Q: What does DFT-r2SCAN give for the magnesium nickel germanide MgNi2Ge (Fm-3m)?
A: The r2SCAN full-QHA average linear CTE at 300 K is 24.3 ppm/°C and the degree of cancellation of the positive thermal expansivity contribution by negative-γ phonon modes at T = 300 K (r2SCAN meta-GGA) is 0.00 %.

Q: What does DFT-r2SCAN give for ScSbO4 (I41md)?
A: The r2SCAN full-QHA average linear CTE at 300 K is 3.8 ppm/°C, the degree of cancellation of the positive thermal expansivity contribution by negative-γ phonon modes at T = 300 K (r2SCAN meta-GGA) is 15 % and the ratio of lattice thermal conductivity to coefficient of linear thermal expansion at 300 K (r2SCAN) is 5.23 MW/m.

Task: estimate the DFT-r2SCAN result for BaCaF6La2O2 (P4mm).
Answer: r2SCAN full-QHA average linear CTE at 300 K 19.0 ppm/°C, degree of cancellation of the positive thermal expansivity contribution by negative-γ phonon modes at T = 300 K (r2SCAN meta-GGA) 0.00 % and thermal expansion mismatch (r2SCAN mean α_L at 300 K vs. 17 × 10⁻⁶/K) 0.1 ppm/°C

Task: estimate the DFT-r2SCAN result for xenotime-type scandium arsenate.
Answer: r2SCAN full-QHA average linear CTE at 300 K 5.0 ppm/°C, degree of cancellation of the positive thermal expansivity contribution by negative-γ phonon modes at T = 300 K (r2SCAN meta-GGA) 10 % and ratio of lattice thermal conductivity to coefficient of linear thermal expansion at 300 K (r2SCAN) 2.07 MW/m

Q: What does DFT-r2SCAN give for HfZr2N4 (Fd-3m)?
A: The r2SCAN full-QHA average linear CTE at 300 K is 6.3 ppm/°C, the degree of cancellation of the positive thermal expansivity contribution by negative-γ phonon modes at T = 300 K (r2SCAN meta-GGA) is 0.00 % and the mean (∂P/∂T)_V (300–1000 K, r2SCAN) is 4.70 MPa/K.

Q: What does DFT-r2SCAN give for intermetallic Eu2Cu3Ag6In8 (R-3m)?
A: The r2SCAN full-QHA average linear CTE at 300 K is 25.4 ppm/°C, the degree of cancellation of the positive thermal expansivity contribution by negative-γ phonon modes at T = 300 K (r2SCAN meta-GGA) is 0.00 % and the tensile modulus × squared mean CLTE (300 K, r2SCAN) is 39.3 J/(m³ K²).

Task: estimate the DFT-r2SCAN result for CaPtSn2O6 (Cmmm).
Answer: r2SCAN full-QHA average linear CTE at 300 K 6.1 ppm/°C, degree of cancellation of the positive thermal expansivity contribution by negative-γ phonon modes at T = 300 K (r2SCAN meta-GGA) 3 % and ratio of lattice thermal conductivity to coefficient of linear thermal expansion at 300 K (r2SCAN) 3.18 MW/m

Task: estimate the DFT-r2SCAN result for intermetallic Hf6Fe23 (Fm-3m).
Answer: r2SCAN full-QHA average linear CTE at 300 K 9.6 ppm/°C and degree of cancellation of the positive thermal expansivity contribution by negative-γ phonon modes at T = 300 K (r2SCAN meta-GGA) 0.00 %

Task: estimate the r²SCAN+rVV10 result for cubic sodium bismuthide.
Answer: r2SCAN full-QHA average linear CTE at 300 K 66.2 ppm/°C, degree of cancellation of the positive thermal expansivity contribution by negative-γ phonon modes at T = 300 K (r2SCAN meta-GGA) 0.00 % and adiabatic barocaloric coefficient dT/dp at 300 K from r2SCAN with van der Waals corrections 25.7 K/GPa

Q: What does DFT-r2SCAN give for the aluminum tantalum oxide Al2Ta6O11 (P-3m1)?
A: The r2SCAN full-QHA average linear CTE at 300 K is 4.0 ppm/°C, the degree of cancellation of the positive thermal expansivity contribution by negative-γ phonon modes at T = 300 K (r2SCAN meta-GGA) is 2 % and the ratio of lattice thermal conductivity to coefficient of linear thermal expansion at 300 K (r2SCAN) is 6.32 MW/m.

Q: What does DFT-r2SCAN give for 2H delafossite copper aluminum oxide?
A: The r2SCAN full-QHA average linear CTE at 300 K is 6.6 ppm/°C, the degree of cancellation of the positive thermal expansivity contribution by negative-γ phonon modes at T = 300 K (r2SCAN meta-GGA) is 0.00 % and the ratio of lattice thermal conductivity to coefficient of linear thermal expansion at 300 K (r2SCAN) is 9.93 MW/m.
Experiment gives CuAlO2 (delafossite, R-3m) a linear thermal expansion coefficient of 4.1 10⁻⁶/K (along c, 298 to 1273 K).

Q: What does DFT-r2SCAN give for nickel(II) sulfide (NiS) (P2_13)?
A: The r2SCAN full-QHA average linear CTE at 300 K is 10.0 ppm/°C, the degree of cancellation of the positive thermal expansivity contribution by negative-γ phonon modes at T = 300 K (r2SCAN meta-GGA) is 2 % and the high-temperature α_V·B_T (r2SCAN estimate) is 2.48 MPa/K.
In the lab, NiS (R3m) shows a linear thermal expansion coefficient of 14.5 10⁻⁶/K (295 K).

Q: What does DFT-r2SCAN give for beta-lutetium borate?
A: The r2SCAN full-QHA average linear CTE at 300 K is 3.5 ppm/°C, the degree of cancellation of the positive thermal expansivity contribution by negative-γ phonon modes at T = 300 K (r2SCAN meta-GGA) is 14 % and the thermoelastic relaxation strength Δ_TE (r²SCAN, T = 300 K) is 2.09 parts per thousand.
Measurements on it find a linear thermal expansion coefficient of 13 10⁻⁶/K (calcite, along c).

Task: estimate the DFT-r2SCAN result for CaC2-type yttrium dicarbide.
Answer: r2SCAN full-QHA average linear CTE at 300 K 10.7 ppm/°C, degree of cancellation of the positive thermal expansivity contribution by negative-γ phonon modes at T = 300 K (r2SCAN meta-GGA) 0.00 % and mean (∂P/∂T)_V (300–1000 K, r2SCAN) 3.77 MPa/K
Experiment gives it a linear thermal expansion coefficient of 7 10⁻⁶/K (293 to 1273 K).

Q: What does DFT-r2SCAN give for phosphorus oxynitride (PON) (I4_1/a)?
A: The r2SCAN full-QHA average linear CTE at 300 K is 5.0 ppm/°C and the degree of cancellation of the positive thermal expansivity contribution by negative-γ phonon modes at T = 300 K (r2SCAN meta-GGA) is 32 %.

Task: estimate the r²SCAN+rVV10 result for Ag2AsSc3Te4 (R-3m).
Answer: r2SCAN full-QHA average linear CTE at 300 K 12.7 ppm/°C, degree of cancellation of the positive thermal expansivity contribution by negative-γ phonon modes at T = 300 K (r2SCAN meta-GGA) 5 % and adiabatic barocaloric coefficient dT/dp at 300 K from r2SCAN with van der Waals corrections 7.1 K/GPa

Q: What does DFT-r2SCAN give for NiZn2 (Cmcm)?
A: The r2SCAN full-QHA average linear CTE at 300 K is 17.3 ppm/°C.

Q: What does r²SCAN+rVV10 give for the sodium carbide NaC3 (P-3m1)?
A: The r2SCAN full-QHA average linear CTE at 300 K is 26.5 ppm/°C, the degree of cancellation of the positive thermal expansivity contribution by negative-γ phonon modes at T = 300 K (r2SCAN meta-GGA) is 1 % and the product of the modulus of elasticity E and the squared mean coefficient of linear thermal expansion at 300 K from r2SCAN with van der Waals corrections is 63.3 J/(m³ K²).

Q: What does DFT-r2SCAN give for Ba2In2O4(O2) (Amm2)?
A: The r2SCAN full-QHA average linear CTE at 300 K is 13.8 ppm/°C, the degree of cancellation of the positive thermal expansivity contribution by negative-γ phonon modes at T = 300 K (r2SCAN meta-GGA) is 0.00 % and the tensile modulus × squared mean CLTE (300 K, r2SCAN) is 19.6 J/(m³ K²).

Task: estimate the DFT-r2SCAN result for phenakite-type Be2GeO4.
Answer: r2SCAN full-QHA average linear CTE at 300 K 3.0 ppm/°C and degree of cancellation of the positive thermal expansivity contribution by negative-γ phonon modes at T = 300 K (r2SCAN meta-GGA) 9 %

Q: What does DFT-r2SCAN give for Si6BAs (R3m)?
A: The r2SCAN full-QHA average linear CTE at 300 K is 3.8 ppm/°C and the degree of cancellation of the positive thermal expansivity contribution by negative-γ phonon modes at T = 300 K (r2SCAN meta-GGA) is 9 %.

Q: What does DFT-r2SCAN give for NiAl3 (Pnma)?
A: The r2SCAN full-QHA average linear CTE at 300 K is 12.2 ppm/°C, the degree of cancellation of the positive thermal expansivity contribution by negative-γ phonon modes at T = 300 K (r2SCAN meta-GGA) is 0.00 % and the tensile modulus × squared mean CLTE (300 K, r2SCAN) is 24.7 J/(m³ K²).

Q: What does DFT-r2SCAN give for hexagonal C40 titanium disilicide?
A: The r2SCAN full-QHA average linear CTE at 300 K is 9.9 ppm/°C and the degree of cancellation of the positive thermal expansivity contribution by negative-γ phonon modes at T = 300 K (r2SCAN meta-GGA) is 0.00 %.
Measurements on TiSi2 (orthorhombic, Fddd) find a linear thermal expansion coefficient of 10.4 10⁻⁶/K.

Q: What does DFT-r2SCAN give for NaSrBi (P-62m)?
A: The r2SCAN full-QHA average linear CTE at 300 K is 21.8 ppm/°C, the degree of cancellation of the positive thermal expansivity contribution by negative-γ phonon modes at T = 300 K (r2SCAN meta-GGA) is 0.00 % and the adiabatic temperature change with pressure dT_ad/dP (300 K, r2SCAN) is 14.7 K/GPa.

Task: estimate the DFT-r2SCAN result for the silver zinc silicide Ag6ZnSi (P-6m2).
Answer: r2SCAN full-QHA average linear CTE at 300 K 34.5 ppm/°C, degree of cancellation of the positive thermal expansivity contribution by negative-γ phonon modes at T = 300 K (r2SCAN meta-GGA) 0.00 % and thermal expansion mismatch (r2SCAN mean α_L at 300 K vs. 21 × 10⁻⁶/K) 4.4 ppm/°C

Task: estimate the DFT-r2SCAN result for yttrium borate (YBO3) (R-3c).
Answer: r2SCAN full-QHA average linear CTE at 300 K 2.4 ppm/°C, degree of cancellation of the positive thermal expansivity contribution by negative-γ phonon modes at T = 300 K (r2SCAN meta-GGA) 44 % and ratio of lattice thermal conductivity to coefficient of linear thermal expansion at 300 K (r2SCAN) 2.69 MW/m

Task: estimate the DFT-r2SCAN result for SrBeSi (P63/mmc).
Answer: r2SCAN full-QHA average linear CTE at 300 K 12.1 ppm/°C and degree of cancellation of the positive thermal expansivity contribution by negative-γ phonon modes at T = 300 K (r2SCAN meta-GGA) 0.00 %

Q: What does DFT-r2SCAN give for the palladium uranium selenide Pd3USe4 (Pm-3n)?
A: The r2SCAN full-QHA average linear CTE at 300 K is 7.8 ppm/°C, the degree of cancellation of the positive thermal expansivity contribution by negative-γ phonon modes at T = 300 K (r2SCAN meta-GGA) is 14 % and the high-temperature α_V·B_T (r2SCAN estimate) is 2.14 MPa/K.

Task: estimate the r²SCAN+rVV10 result for 2H-WS2 (P63/mmc).
Answer: r2SCAN full-QHA average linear CTE at 300 K 7.2 ppm/°C, degree of cancellation of the positive thermal expansivity contribution by negative-γ phonon modes at T = 300 K (r2SCAN meta-GGA) 0.00 %, r²SCAN coefficient of thermal expansion along the direction of lowest expansion at 300 K 5.6 ppm/°C and maximum directional CTE α_max (r2SCAN, 300 K) 9.5 ppm/°C

Q: What does DFT-r2SCAN give for chernovite-(Y) (yttrium arsenate)?
A: The r2SCAN full-QHA average linear CTE at 300 K is 3.9 ppm/°C and the degree of cancellation of the positive thermal expansivity contribution by negative-γ phonon modes at T = 300 K (r2SCAN meta-GGA) is 17 %.

Task: estimate the DFT-r2SCAN result for AuScO2 (R-3m).
Answer: r2SCAN full-QHA average linear CTE at 300 K 5.8 ppm/°C, degree of cancellation of the positive thermal expansivity contribution by negative-γ phonon modes at T = 300 K (r2SCAN meta-GGA) 12 % and ratio of lattice thermal conductivity to coefficient of linear thermal expansion at 300 K (r2SCAN) 3.15 MW/m

Task: estimate the DFT-r2SCAN result for the gold gallium oxide AuGaO2 (R-3m).
Answer: r2SCAN full-QHA average linear CTE at 300 K 8.3 ppm/°C, degree of cancellation of the positive thermal expansivity contribution by negative-γ phonon modes at T = 300 K (r2SCAN meta-GGA) 0.00 % and ratio of lattice thermal conductivity to coefficient of linear thermal expansion at 300 K (r2SCAN) 2.83 MW/m